scheelite-type barium tungstate, Ga substituting for W (GaW), 1 out of 8 by r2SCAN => energy of substitution 9.38 eV
PbIrNb (space group No. 216) by LDA => bulk modulus B_0 183 GPa
SnAl5Ba5 (space group No. 187), Hg substituting for Al (HgAl) (4-fold site), 1 out of 20 by rMS-RPBEl => average DOS within approximately ±0.4 eV of the Fermi level 0.388 states/eV per atom
La2Ni4AuSb3 (space group P-4m2), neutral La vacancy, 30-atom cell by vdW-DF2 => average DOS within approximately ±0.4 eV of the Fermi level 0.640 states/eV per atom
PdSrTe (space group No. 109), (110)-oriented surface, 9.4 Å thick by optB88-vdW => E_vac − E_VBM 3.90 eV
Al3Ti10Sb3 (space group No. 189), neutral Ar interstitial (Ar_i), supercell of 32 atoms by HSE06 => average DOS within approximately ±0.4 eV of the Fermi level 0.459 states/eV per atom
Mo3W2Ta (space group No. 123) by PBEsol => average DOS within approximately ±0.4 eV of the Fermi level 0.498 states/eV per atom
In4Au3 (space group No. 220), Ag substituting for Au (AgAu), 1 out of 12 by PBEsol (remark: doubtful) => average DOS within approximately ±0.4 eV of the Fermi level 0.293 states/eV per atom
W3TaSe6Te2 (space group No. 187), Nb substituting for W (NbW) (next to 3 Se and 3 Te), 1 out of 9 by optB88-vdW => average DOS within approximately ±0.4 eV of the Fermi level 0.349 states/eV per atom
ordered Cu3Ag2Zn0.5Cd0.5 (space group No. 38) by MACE-MPA-0 (machine-learned potential) (remark: doubtful: the cell and its end members may not have kept one structure) => mixing energy relative to Cu3Ag2Zn and Cu3Ag2Cd in the Cmmm structure 6.400 meV/atom
MoSi (space group No. 129), neutral Si antisite on the Mo site (SiMo), supercell of 32 atoms by PBEsol+DMFT => largest lasting magnetic moment of any d shell in the paramagnetic regime 0.080 Bohr magnetons, maximum equal-time d-shell moment 1.723 Bohr magnetons
SnSi2 (space group No. 6), Sb substituting for Sn (SbSn) (site 3 of 4), 1 out of 8 by PBEsol => computed energy gap between occupied and unoccupied states 0.000 eV
ordered GeS0.5Se0.5 (space group No. 26), 2D slab, 4-layer stack by rev-vdW-DF2 => cleavage energy 0.52 J m-2
GdAlO3 perovskite (space group Pnma), Cd substituting for Al, 25% Cd by r2SCAN => computed width of the largest electronic gap close to E_F 4.266 eV, computed energy gap between occupied and unoccupied states 0.021 eV; vs experiment: undoped GdAlO3 (Pnma): optical gap 7.08 eV (host exciton energy)
AlGa2As3 (space group No. 156) by optB88-vdW => computed width of the largest electronic gap close to E_F 0.338 eV, computed energy gap between occupied and unoccupied states 0.338 eV
Zn2RhY3 (space group No. 123), Pt substituting for Rh (PtRh), 1 out of 4 by r2SCAN => average DOS within approximately ±0.4 eV of the Fermi level 0.620 states/eV per atom
PbO (lead(II) oxide) (space group No. 19), (001)-oriented surface, 13.0 Å thick by GAM (remark: doubtful: it includes the strain energy of another functional's geometry) => specific surface energy 0.28 J m-2
ordered Sn0.25Ge0.75Se0.75Te0.25 (space group No. 8), (010)-oriented surface, 10.1 Å thick by HSE06 => computed lowest direct bandgap 1.418 eV
Cu3Ba2Se2O2 (space group No. 139), (100)-oriented surface, 8.0 Å thick by PBEsol (remark: doubtful) => average DOS within approximately ±0.2 eV of the Fermi level 0.267 states/eV per atom
Ni2YbSi2 (space group No. 139), neutral Yb vacancy (VYb), supercell of 25 atoms by HISS => average DOS within approximately ±0.4 eV of the Fermi level 0.454 states/eV per atom
Pt3ScLa2Si4 (space group No. 115), neutral Sc antisite on the Pt site (ScPt) (5-fold site), supercell of 30 atoms by HSE12 => average DOS within approximately ±0.4 eV of the Fermi level 0.299 states/eV per atom
VK2Br6 (space group No. 225) by PET-OMat-S (machine-learned potential) => bulk modulus B_0 12 GPa
Sn3Ge4 (space group C2/m) by PBEsol => v_t (polycrystal) 2.382 km s⁻¹, Debye temperature from elastic constants 260.3 K
AgPdSrGe2 (space group No. 119) by r2SCAN => unit cell dimension a 4.459 Å, cell parameter along the c axis 10.34 Å